Simulation summary

HSE06@PBE predicts that Li2CO3 (lithium carbonate) [C2/m] has a calculated band gap of 6.58 eV. Experimentally, Li2CO3 (C2/c) has an optical gap of 7.5 eV (roughly, between 7.1 and 7.6 eV by the onset's assumed shape, at 295 K, by reflection electron energy loss spectroscopy).